Simulation summary

Mn3Co4Pb (P4/mmm, no. 123) by DFT (r2SCAN) (remark: doubtful) -> spin polarisation near the Fermi level 14.81 %
MnRhCoGe (F-43m, no. 216) by PET-OMat-S (machine-learned potential) -> volume 13.0 Å³ per atom
Fe3AlSiGe (P4/mmm) by DFT-PBEsol -> density of states within about 0.4 eV of the Fermi level 0.695 states/eV per atom
Lu2Ni8ZnAu (P-4m2, no. 115) by PET-OMat-S (machine-learned potential) -> shear modulus (Hill average) 64.23 GPa, Young's modulus (Hill average) 168.3 GPa, elastic constant C11 239.1 GPa, elastic constant C12 91.83 GPa, elastic constant C13 111.8 GPa, elastic constant C33 220.1 GPa
CaLa2HfO6 (P-6m2, no. 187) by DFT-PBEsol -> electron effective mass 0.78 electron masses
TiTaNbMo6 (P312, no. 149), +0.75% equibiaxial strain in (0001) by DFT (r2SCAN) -> lattice constant a 7.796 Å, lattice constant c 2.779 Å, density 10.19 g/cm³, mean distance to the nearest neighbour 2.739 Å, shortest distance from Mo to its first shell of neighbours 2.723 Å, longest distance from Mo to its first shell of neighbours 2.779 Å
Y3CuSe6 (P-1, no. 2), uniaxial [001] strain of +3% by HISS (remark: doubtful) -> theoretical band gap 0.33 eV
BiTiF6 (R-3, no. 148) by DFT-PBEsol -> density of states within about 0.2 eV of the Fermi level 0.843 states/eV per atom, spin polarisation near the Fermi level 99.99 %, largest spin moment on one atom 0.858 μB
Mg4Hg2STe5 (P3m1, no. 156), under an applied pressure of 1 GPa by hybrid DFT (HSE06) -> volume 25.1 Å³ per atom
Zr2PtNi3In2 (P-4m2) by SevenNet-0 (machine-learned potential) (remark: doubtful: it relaxed to a cell whose proportions differ from the given one's by over 8%; without LO-TO splitting) -> highest zone-center phonon 182 cm⁻¹
Xe (Fm-3m, no. 225) by r2SCAN+D3(BJ) -> Poisson's ratio (Hill average) 0.241
NiCo2S4 (Fd-3m, no. 227), -1% equibiaxial strain in (001) by PET-MAD-S 1.6 (machine-learned potential) -> volume 14.2 Å³ per atom
SrMgTi2N4 (P4mm) by HSE12s -> theoretical smallest direct gap 2.161 eV
AuBe5-type UNi5 by LDA+SOC (remark: without LO-TO splitting) -> highest zone-center phonon 427 cm⁻¹
CCl3F3Ge (C2/m, no. 12), lattice fixed to that of CCl3F3Si by HSE06+D3(BJ) -> theoretical smallest direct gap 6.244 eV
CsRbH2Cl4 (I422, no. 97), under an applied pressure of 0.5 GPa by hybrid DFT (HSE06) -> electron effective mass 0.43 electron masses
Mg2TeSe5 (C2/c, no. 15) by MACE-MPA-0 (machine-learned potential) -> bulk modulus 32 GPa
Ag7AuCd2Sb (Cm, no. 8) by MACE-MPA-0 (machine-learned potential) -> shear modulus (Hill average) 19.39 GPa, Young's modulus (Hill average) 53.47 GPa, Poisson's ratio (Hill average) 0.379, longitudinal speed of sound in a polycrystal 3.122 km/s, transverse speed of sound in a polycrystal 1.378 km/s, elastic Debye temperature 172.9 K
Al8PAs5Sb2 (R3m, no. 160), +0.5% equibiaxial strain in (11-20) by DFT (r2SCAN) -> volume 24.3 Å³ per atom
CaAuGa (Pnma, no. 62) by DFT (r2SCAN) -> lattice constant a 7.307 Å, lattice constant b 4.544 Å, lattice constant c 7.673 Å, density 7.997 g/cm³, mean distance to the nearest neighbour 2.786 Å, shortest distance from Ca to its first shell of neighbours 3.085 Å; vs measured: a = 7.282, b = 4.542, c = 7.733 Å (X-ray diffraction, on the paper's own axes)
Cs2SnCl2At2 (I4/mmm, no. 139) by PET-MAD-S 1.6 (machine-learned potential) -> lowest optical phonon at the zone centre (negative if imaginary) -42.12 cm⁻¹
HfCo2Ga (Pm-3m, no. 221) by DFT (LDA) -> magnetic moment 0.00 μB per atom; vs measured: HfCo2Ga (Heusler): saturation moment per atom = 0.15 μB
In2GaSe2S (P3m1, no. 156) by r2SCAN50 -> theoretical band gap 3.58 eV
Ti4WCo (Cmmm, no. 65) by HISS+SOC -> theoretical band gap 0.00 eV